As measured, MgZn2O3 (alloy, P63mc) has a band gap of 3.99 eV (film, optical transmission). At the r²SCAN level, MgZn₂O₃ (P6₃mc) shows a calculated minimum direct band gap of 1.870 eV.
According to GW (G0W0 from PBE), Tl₃SbS₃ (R3m) has a calculated minimum direct band gap of 2.228 eV.
According to r²SCAN, NaBiSn₂O₆ (P4mm) (P = 3 GPa) has a calculated minimum direct band gap of 2.990 eV.
Measurements on CsCdBr3 (P63/mmc) find an optical gap of 4.1 eV (experimental value quoted from earlier work). At the LDA level, cubic perovskite CsCdBr3 (Pm-3m) shows a calculated minimum direct band gap of 1.022 eV.
In the lab, GaAs (F-43m) shows a band gap of 1.43 eV (sphalerite, at Γ). According to r2SCAN0, zinc blende GaAs has a calculated minimum direct band gap of 1.808 eV.
According to optB88-vdW, Ge2SiN4 (R3m) has a calculated minimum direct band gap of 1.903 eV.
According to HSE06@PBE, β-SnF₂ (P2₁2₁2₁) (uniaxial strain ∥ [100]: +1%) has a calculated minimum direct band gap of 4.864 eV.
At the HSE06@PBE level, CsTlF₃ (Fm-3m) (-1% (001) biaxial strain) shows a calculated minimum direct band gap of 3.234 eV.
According to PW91, AsGa₃N₄ (P3m1) (remark: doubtful: the gap is so narrow that the bands may be crossed or inverted) has a calculated minimum direct band gap of 0.593 eV.
At the LAK level, SnSi₁₁ (R3) (+3% (0001) biaxial strain) shows a calculated minimum direct band gap of 1.066 eV.
At the PBE0 level, Si₃P₄ (P6₃/m) (P = 2 GPa) shows a calculated minimum direct band gap of 1.301 eV.
According to PBEsol, Ba₂ZrTiO₆ (Pmm2) (Pmm2 starting configuration) has a calculated minimum direct band gap of 2.672 eV.
According to r²SCAN, GeSb2Se4 (R3m) has a calculated minimum direct band gap of 0.282 eV.
Experimentally, SnO2 (P42/mnm) has a band gap of 3.5 eV (n-type electrode). At the LAK level, rutile SnO2 (P42/mnm) shows a calculated minimum direct band gap of 2.353 eV.
At the HSE06@PBE level, HfSnSi₂O₈ (Pmmm) shows a calculated minimum direct band gap of 3.885 eV.
According to HSE06@PBE, Si2As2O (Cmc21) has a calculated minimum direct band gap of 1.869 eV.